* Sn3S5Se (P3m1): PBE+D3(BJ) (remark: without LO-TO splitting) highest Γ-point phonon frequency 344 cm⁻¹
* Sr2HfRuO6 (P4/mmm): SevenNet-0 (machine-learned potential) (remark: without LO-TO splitting) highest Γ-point phonon frequency 755 cm⁻¹
* Rb5SeCl3 (P-62m): MACE-MPA-0+D3(BJ) (machine-learned potential) (remark: without LO-TO splitting) highest Γ-point phonon frequency 170 cm⁻¹
* magnesite (MgCO3) (R-3c), at 5 GPa: PBEsol (remark: without LO-TO splitting) highest Γ-point phonon frequency 1471 cm⁻¹; vs experiment: MgCO3 (R-3c) at ambient pressure: highest zone-centre phonon = 1446 cm⁻¹ (single crystal, Raman)
* FePd3Co3Al (P-4m2): EAM (force field) (remark: without LO-TO splitting) highest Γ-point phonon frequency 301 cm⁻¹
* HgZnS2 (R3m), +2% (0001) biaxial strain: LDA (remark: without LO-TO splitting) highest Γ-point phonon frequency 334 cm⁻¹
* SiGe (Amm2): LDA (remark: without LO-TO splitting) highest Γ-point phonon frequency 480 cm⁻¹; vs experiment: Si0.5Ge0.5 (diamond-type random alloy, Fd-3m): highest zone-centre phonon = 490 cm⁻¹ (film, 300 K, Raman scattering)
* MgCdZn3Te5 (R3m): PET-OMat-S (machine-learned potential) (remark: without LO-TO splitting) highest Γ-point phonon frequency 268 cm⁻¹
* rock-salt lead monoselenide (Fm-3m), +1.6% (001) biaxial strain: PET-OMat-S (machine-learned potential) (remark: without LO-TO splitting) highest Γ-point phonon frequency 29 cm⁻¹; vs experiment: unstrained PbSe (Fm-3m): zone-centre TO phonon = 5.4 meV, or 43.6 cm⁻¹ (far-infrared reflection)
* Hg2Ga (P-62m): PET-OMat-S (machine-learned potential) (remark: without LO-TO splitting) highest Γ-point phonon frequency 87 cm⁻¹
* tripotassium antimonide (P6_3/mmc), +2% biaxial strain parallel to (0001), zero out-of-plane strain: SevenNet-l3i5 (machine-learned potential) (remark: without LO-TO splitting) highest Γ-point phonon frequency 116 cm⁻¹
* half-Heusler titanium cobalt antimonide, pressure: 6 GPa: r2SCAN (remark: without LO-TO splitting) highest Γ-point phonon frequency 280 cm⁻¹; vs experiment: TiCoSb (half-Heusler, F-43m) at ambient pressure: highest zone-centre phonon = 264 cm⁻¹ (300 K, Raman spectroscopy)
* GaAl3Sb2As2 (R3m): PET-OMAD-S (machine-learned potential) (remark: without LO-TO splitting) highest Γ-point phonon frequency 354 cm⁻¹
* WMoSe4 (P-6m2), same cell size and shape as WMoS4: rev-vdW-DF2 (remark: without LO-TO splitting) highest Γ-point phonon frequency 361 cm⁻¹
* niobium monoarsenide (I4_1md): PET-OMat-S+D3(BJ) (machine-learned potential) (remark: without LO-TO splitting) highest Γ-point phonon frequency 288 cm⁻¹; vs experiment: highest zone-centre phonon = 268 cm⁻¹ (at room temperature, by Raman spectroscopy, on a single crystal)
* InScN2 (P3m1): LDA (remark: without LO-TO splitting) highest Γ-point phonon frequency 575 cm⁻¹